r2SCAN run on TaMoSi, thin (010)-oriented layer, film thickness ca. 12 Å, Miller indices {100} referred to the underlying tetragonal lattice finished: theoretical electronic band gap = 0.00 eV
r2SCAN+D3(BJ) run on Zr3NbTe8 in R-3m, sheet, 2 layers finished: theoretical electronic band gap = 0.00 eV
HSE06+D3 run on AlGeS3 in P-31m finished: theoretical electronic band gap = 2.70 eV
SCAN+rVV10 run on tetragonal LaCoPdSb₂ in #129 finished: theoretical electronic band gap = 0.00 eV
HSE06 run on orthorhombic Cd₃S₂Te in #43, (010) slab, 12.8 Å thick film finished: theoretical electronic band gap = 2.16 eV
HSE12 run on tetragonal Cs₂PtHgBr₆ in #139, (100) slab, 11.7 Å thick film finished: theoretical electronic band gap = 2.43 eV
HSEsol+SOC run on KGeTe3 in P-1, (001) surface, 6.5 Å film finished: theoretical electronic band gap = 0.58 eV
HSE06 run on tetragonal Nb₄VGe₃ in #140, (101) slab, 11.2 Å thick film finished: theoretical electronic band gap = 0.00 eV
HSE06 run on orthorhombic PtS₂ (platinum disulfide) in #61, 2D sheet, 3-layer slab finished: theoretical electronic band gap = 2.34 eV [expt.: PtS2 (1T layered, P-3m1): band gap 1.03 eV (few layers, film, 3.8 nm, 77 K, STS)]
HSE06 run on tetragonal SrPdRuGe₂ in #119, (100) slab, 8.4 Å thick film finished: theoretical electronic band gap = 0.00 eV
HISS run on trigonal Ca₆Sn₂O in #164 finished: theoretical electronic band gap = 0.52 eV
r2SCAN run on tetragonal Pt₂CuIn in #139, (100) slab, 6.0 Å thick film finished: theoretical electronic band gap = 0.00 eV